DFT results

Compound, Space group, Method, Remark, Result, lab value
gillespite I (FeBaSi4O10), -, r²SCAN, -, elastic constant C44 19.0 GPa; elastic constant C66 46.1 GPa, -
body-centered cubic Na, -, r2SCAN+D4, -, isotropic shear modulus 2.93 GPa; isotropic Young's modulus 7.80 GPa; isotropic Poisson's ratio 0.332; elastic constant C11 8.8 GPa; elastic constant C12 7.2 GPa; elastic constant C13 7.2 GPa, "shear modulus = 2.53 GPa, Young's modulus = 6.8 GPa (bcc, 298 K), Poisson's ratio = 0.315 (bcc, 90 K), C11 = 7 GPa (single crystal, 300 K), C12 = 6.2 GPa (single crystal, 298 K, adiabatic)"
CaI2, "P-3m1, no. 164", BEEF-vdW, -, lattice constant a 4.588 Å; lattice constant c 7.387 Å, "a = 4.48, c = 6.96 Å (diffraction)"
BaZnF4, Cmc21, r2SCANh, "of the electrons alone, at long wavelengths", refractive index 1.53; birefringence 0.0302, "refractive index = 1.5214 (at 589 nm, greatest principal value)"
alpha-BeBr2, -, optB88-vdW, -, volume 26.4 Å³/atom, volume = 26.77 Å³/atom (diffraction)
ferberite (WFeO4), -, HSEsol, in its own antiferromagnetic order, magnetic moment 0.00 μB/atom, -
pyrochlore Ti2Yb2O7, -, r²SCAN, -, theoretical band gap 0.67 eV, -
rock salt LiBr, "Fm-3m, no. 225", HSE06+D3, -, bulk modulus 32 GPa, bulk modulus = 23.8 GPa
Co2MnGe, Fm-3m, revPBE+D3, -, lattice constant a 5.658 Å, a = 5.743 Å (L2_1 full Heusler)
rock salt YbSe, "Fm-3m, no. 225", r2SCAN+D3, -, isotropic shear modulus 46.3 GPa; isotropic Young's modulus 110 GPa; isotropic Poisson's ratio 0.190; elastic constant C11 160 GPa; elastic constant C12 9.0 GPa; elastic constant C13 9.0 GPa, -
CuCaP2O7, "P2_1/c, no. 14", r2SCAN+rVV10, in its own antiferromagnetic order, magnetic moment 0.00 μB/atom, -
In2Li2GeS6, "Cc, no. 9", PBEsol, -, formation energy -0.78 eV/atom, -
antifluorite Na2S, Fm-3m, optB88-vdW, -, lattice constant a 6.515 Å, a = 6.523 Å (C1)
CdTe, -, B3LYP, -, static dielectric constant 11.4, "static permittivity = 10.2 (zincblende, 300 K)"
pyrite-type OsSe2, -, "HSE06, corrected for spin-orbit coupling", -, theoretical band gap 0.61 eV, -
rhombohedral AlPrO3, -, LDA, -, electronic permittivity 4.65, -